Ti3Fe2Cu (space group P4/mmm) by LDA → reflectivity at 589 nm 55.31 %, n at 589 nm 4.090, imaginary refractive index (589 nm) 3.271, n at 193 nm 0.861, imaginary refractive index (193 nm) 2.161
AlP3 (aluminum phosphide) (space group R-3m, rhombohedral) by HSE06 → mean density of states in a window of roughly ±0.2 eV centred on EF 0.025 states/eV per atom
CsIO3 (space group Pmn2_1, orthorhombic) by PBEsol → theoretical bandgap energy 2.64 eV [experiment: CsIO3 (R3m): band gap = 4.2 eV (powder)]
SnSi5 (tin silicide) (space group P3m1, trigonal), neutral Sn vacancy (site 1 of 2), 36-atom cell by PBEsol → mean density of states in a window of roughly ±0.4 eV centred on EF 0.170 states/eV per atom
Nb-V compound Nb5V (space group C2/m, monoclinic) by PBEsol → unit-cell edge length a 4.593 Å, unit cell dimension b 13.59 Å, length of lattice vector c 3.230 Å
Hf4Co7Ge6 (hafnium cobalt germanide) (space group Im-3m, cubic), In atom occupying a Hf lattice site, 1 in 8 by LDA → mean density of states in a window of roughly ±0.4 eV centred on EF 0.518 states/eV per atom
RhCoNi4Al6 (space group Pmm2) by HSE12s → mean density of states in a window of roughly ±0.4 eV centred on EF 0.176 states/eV per atom, spin polarisation near the Fermi level 21.91 %, max. atomic spin moment ms 1.642 μ_B
Pb4S2TeSe, sheet by PBEsol → electron effective mass 0.16 m₀
BaPd3Ge (space group Imma), neutral Pd vacancy (site 2 of 2), 30-atom cell, from the pure elements by r2SCAN+SOC (remark: doubtful: it includes the strain energy of another functional's geometry) → ΔEf 1.05 eV
Be3N2 (space group P63/mmc), (10-10) surface, 7.4 Å film by BLYP → VBM depth below vacuum 4.79 eV
Ag4In2B2PSe7 (space group P1, triclinic), close pair by HSE06 (remark: doubtful: it includes the strain energy of another functional's geometry) → E_int of the pair (< 0 for attraction) -0.012 eV
Ir-Rh compound Ir3Rh (space group C2/m, monoclinic) by r2SCAN → unit-cell edge length a 5.418 Å, unit cell dimension b 5.418 Å, length of lattice vector c 8.134 Å
MgAu2F8 (space group C2/m), sheet, 1 layer by r2SCAN+rVV10 → energy of cleavage 0.37 J/m²
YPtP (space group P-6m2), (11-20) surface, 12.2 Å film by PBEsol → mean density of states in a window of roughly ±0.2 eV centred on EF 0.382 states/eV per atom
fcc Co, Hf at a substitutional site, 1 in 27 by PBEsol → substitution energy -0.06 eV
MgCdZnHgS4 (space group I-4) by PBEsol → longitudinal wave velocity of the polycrystalline aggregate 4.353 km s⁻¹, vt (polycrystal) 2.060 km s⁻¹, Debye temperature from elastic wave velocities 243.2 K